When Na2Ca3I8 (R-3m) is calculated with DD-r²SCANH with spin-orbit coupling, the calculated band gap is 5.98 eV.

We ran DFT-r2SCAN on cinnabar-type HgTe and found that its calculated band gap is 0.96 eV. When HgTe (F-43m) is measured, the band gap is 0 eV (a semimetal, at an unstated temperature).

When AcAlO3 (Pm-3m) is calculated with DFT-HSE06, the calculated band gap is 5.59 eV.

We ran DFT-HSE06 on KCrS (P4/nmm) and found that its calculated band gap is 0.42 eV.

We ran DFT-HSE06 on InAsO4·H2O (P-1) and found that its calculated band gap is 4.39 eV.

We ran DFT-r2SCAN on Ga2O3 (C2) and found that its calculated band gap is 2.22 eV. Measurements on Ga2O3 (β, monoclinic) find a band gap of 4.6 eV (direct, approximate).

When In7GeIrO8 (F-43m) is calculated with DFT-r2SCAN, the calculated band gap is 0.81 eV.

When Ba2ScPaO6 (I4/m) is calculated with DD-r²SCANH with spin-orbit coupling, the calculated band gap is 5.97 eV.

We ran DFT-r2SCAN on Li6AlSi2 (P-6m2) and found that its calculated band gap is 0.00 eV.

We ran DFT-HSE06 on LiTlO2 (I41/amd) and found that its calculated band gap is 1.25 eV.

We ran DFT-HSE06 on HoCu3Cl6 (P31m) (remark: 4f levels left out) and found that its calculated band gap is 4.17 eV.

When Ca2MgP2 (Cmc21) is calculated with DFT-HSE06, the calculated band gap is 2.09 eV.

We ran DFT-HSE06 on (NO2)NO2Cl2F4 (P1) and found that its calculated band gap is 4.28 eV.

When Cr2SeS2 (P-1) is calculated with DFT-HSE06, the calculated band gap is 0.98 eV.

We ran r²SCAN+rVV10 on Y4C4I3Br (Cm) and found that its calculated band gap is 0.00 eV.

We ran DFT-r2SCAN on LaPt3B (P4mm) and found that its calculated band gap is 0.00 eV.

When Y2BeGe2 (P4/mbm) is calculated with DFT-r2SCAN, the calculated band gap is 0.00 eV.

When HfNi4As2 (P42/mnm) is calculated with r²SCAN+rVV10, the calculated band gap is 0.00 eV.

We ran r²SCAN+rVV10 on KTiO2 (R-3m) and found that its calculated band gap is 0.00 eV.

When Ga2Se3 (R3m) is calculated with DD-r²SCANH with spin-orbit coupling, the calculated band gap is 1.88 eV. In experiments on Ga2Se3 (β, Cc), the band gap is 2.04 eV (77 K, indirect, electroabsorption).

When PbGe2Se2S (Cc) is calculated with DFT-HSE06, the calculated band gap is 1.47 eV.

We ran r²SCAN+rVV10 on Li2SeCl6 (C2) and found that its calculated band gap is 2.93 eV.

When LiAuC2 (P-6m2) is calculated with DFT-HSE06, the calculated band gap is 2.12 eV.

We ran r²SCAN+rVV10 on Hg2Zn2(SO4)3 (Cc) and found that its calculated band gap is 3.12 eV.